Calculated properties

GGA-PBEsol run on tricalcium tungstate (R-3, No. 148) finished: average volume per atom = 13.8 Å³ per atom [measured: Ca3WO6 (P21/c): volume 12.91 Å³/atom (diffraction)]
GGA-PBEsol run on Al1 Ru6 Ti5 (Immm, No. 71) finished: average volume per atom = 14.0 Å³ per atom
r²SCAN run on Ag2 Cu1 Ni3 O6 (C2/m, No. 12) finished: average volume per atom = 11.0 Å³ per atom
SevenNet-l3i5+D3(BJ) (machine-learned potential) run on H1 Hf1 I1 Te1 (R3m, No. 160) finished: average volume per atom = 21.3 Å³ per atom
SevenNet-l3i5 (machine-learned potential) run on MgYNiCu (F-43m) finished: average volume per atom = 17.5 Å³ per atom
PET-OMat-S (machine-learned potential) run on Co3 Fe1 Ni8 (P-31m, No. 162) finished: average volume per atom = 10.8 Å³ per atom
MACE-MPA-0+D3(BJ) (machine-learned potential) run on Hf2 Pt1 S2 Se4 (Cm, No. 8) finished: average volume per atom = 22.3 Å³ per atom
MACE-MPA-0 (machine-learned potential) run on In1 Ni6 V1 (P4/mmm, No. 123) finished: average volume per atom = 12.1 Å³ per atom
r²SCAN+SOC run on TaVMo (P4/nmm) finished: average volume per atom = 15.6 Å³ per atom
GGA-PBEsol run on Ag1 Mn1 S4 Zr1 (Imma, No. 74) (remark: not the ground state) finished: average volume per atom = 19.7 Å³ per atom
r²SCAN run on Rb2NiBr4Cl2 (I4/mmm) finished: average volume per atom = 29.3 Å³ per atom
GGA-PBEsol run on Co4 Ni1 Rh3 Ru4 (Fmm2, No. 42) finished: average volume per atom = 12.3 Å³ per atom
MACE-MPA-0 (machine-learned potential) run on Cu2 Hg1 Pb1 S3 Se1 (Cm, No. 8) finished: average volume per atom = 23.6 Å³ per atom
GGA-PBEsol run on ordered Hf₀.₂₅Ti₀.₇₅O₂ (Immm, No. 71) finished: average volume per atom = 10.9 Å³ per atom
MACE-MPA-0 (machine-learned potential) run on As1 Ba1 La1 Se1 (R3m, No. 160) finished: average volume per atom = 33.4 Å³ per atom
PET-OMAD-S (machine-learned potential) run on Al3 As2 Ga1 Sb2 (P3m1, No. 156) finished: average volume per atom = 25.9 Å³ per atom